Computed values

When monoclinic Zn3MgS2Te2 (C2) is calculated with HISS (remark: without LO-TO splitting), the maximum zone-center phonon frequency (no LO-TO splitting) is 352 1/cm.

We ran PBEsol on La3ScO (Pm-3m) and found that its formation energy per atom is -1.18 eV per atom.

We ran PET-MAD-S 1.6 (machine-learned potential) on tetragonal NaK2AsBr2Cl4 (I4/mmm) (remark: without LO-TO splitting) and found that its maximum zone-center phonon frequency (no LO-TO splitting) is 281 1/cm.

We ran HSE06 on trigonal FeHfS2 (P-31m) (remark: not the ground state) and found that its cell volume per atom is 16.6 Å3/atom.

When HfS2 (R-3m) is calculated with rVV10 (remark: doubtful), the c-axis phonon thermal conductivity κph at room temperature is 2.453 W m⁻¹ K⁻¹.

We ran LDA on rhombohedral GeVTe3 (R-3) (at the lattice parameters of GeCrTe3) and found that its electronic density of states near the Fermi level (within about 0.2 eV) is 0.840 states/eV per atom, its spin polarization ratio near the Fermi energy is 96.57 % and its maximum site-projected spin moment is 2.412 Bohr magnetons.

We ran r²SCAN on Fe4Si3Ge (Im-3m) and found that its maximum zone-centre phonon frequency ω_max of the modelled cell is 387.4 1/cm and its ΔE_mix vs. Pm-3m FeSi and Pm-3m FeGe is 34.81 meV/atom.

We ran r²SCAN on rhombohedral InPdAuLa (R3m) and found that its ρ0λ within the basal plane is 11.21 10⁻¹⁶ Ω m² and its ρ0λ along c is 19.19 10⁻¹⁶ Ω m².

When VRhSb (F-43m) (at 2.5 GPa) is calculated with r²SCAN (remark: without LO-TO splitting), the maximum zone-center phonon frequency (no LO-TO splitting) is 222 1/cm.

We ran PBEsol on orthorhombic Ag2GeSeTe2 (Cmc2_1) and found that its cell volume per atom is 28.4 Å3/atom.

When stannite SnCdAg2Se4 is calculated with HISS, the computed minimum direct energy gap is 1.072 eV.

When chalcopyrite MgSiAs2 is calculated with PET-OMAD-S (machine-learned potential), the shear modulus (VRH average) is 24.03 GPa, the E_VRH is 63.58 GPa, the elastic stiffness coefficient c11 is 89.81 GPa, the elastic stiffness coefficient c12 is 44.77 GPa, the elastic stiffness coefficient c13 is 52.32 GPa and the elastic stiffness coefficient c33 is 65.38 GPa.

When InAl3BP5 (R3m) is calculated with HSE06 (remark: doubtful: it includes the strain energy of another functional's geometry), the formation energy per atom is -0.38 eV per atom.

When orthorhombic Hg5ZnLa2Si2 (Amm2) is calculated with PBEsol, the bulk modulus K is 79 GPa.

We ran HSE06+D3(BJ) on monoclinic NbOFBr2 (C2) (remark: without LO-TO splitting) and found that its maximum zone-center phonon frequency (no LO-TO splitting) is 710 1/cm.

When rhombohedral InBPSb (R3m) is calculated with r2SCAN+SOC, the electronic density of states near the Fermi level (within about 0.2 eV) is 0.229 states/eV per atom.

We ran HSE06 on orthorhombic SnS (Cmc2_1) (-4.5% biaxial strain parallel to (001), zero out-of-plane strain) and found that its computed minimum direct energy gap is 1.402 eV. When unstrained SnS (orthorhombic, Pnma) is measured, the smallest direct gap is 1.3 eV (bulk).

We ran HSE06 on MnCo5Pt2 (I4/mmm) and found that its cell volume per atom is 13.3 Å3/atom.

When Sc2MnNi2Sn (P-3m1) (on the lattice of Sc2MnRu2Sn) is calculated with PBEsol, the net magnetic moment μ is 0.60 μ_B/atom.

We ran PBEsol on cubic Cu4AgZr (F-43m) and found that its electronic density of states near the Fermi level (within about 0.2 eV) is 0.558 states/eV per atom, its Drude plasma energy ħω_p averaged over directions is 4.065 eV and its orientation-averaged ρλ product is 10.98 10⁻¹⁶ Ω m².

When hexagonal CdO (P6_3mc) is calculated with r2SCAN+SOC (remark: doubtful: the gap is so narrow that the bands may be crossed or inverted), the computed minimum direct energy gap is 0.043 eV. Measurements on CdO (rocksalt, Fm-3m) find a smallest direct gap of 2.3 eV (optical band gap).

When orthorhombic Bi2SiO5 (Cmc2_1) (-0.5% (100) biaxial strain) is calculated with r²SCAN, the cell length a is 15.29 Å, the b is 5.462 Å, the length of lattice vector c is 5.314 Å, the density is 7.874 g/cm^3, the average nearest-neighbour interatomic distance is 1.893 Å and the shortest Si–neighbor distance in the first coordination shell is 1.609 Å. In the lab, Bi2SiO5 (Cmc21) shows a = 15.19, c = 5.314 Å (on the paper's own axes).

We ran r²SCAN on rhombohedral Zn3CdSe3Te (R3m) (remark: doubtful) and found that its mean κ_lat (T = 300 K) is 7.010 W m⁻¹ K⁻¹, its phonon thermal conductivity perpendicular to the c-axis at room temperature is 7.119 W m⁻¹ K⁻¹, its c-axis phonon thermal conductivity κph at room temperature is 6.793 W m⁻¹ K⁻¹ and its directionally averaged lattice thermal conductivity at room temperature without isotope scattering is 7.203 W m⁻¹ K⁻¹.

We ran HSE06 on orthorhombic AlGaPSb (Pmc2_1) and found that its cell volume per atom is 24.5 Å3/atom.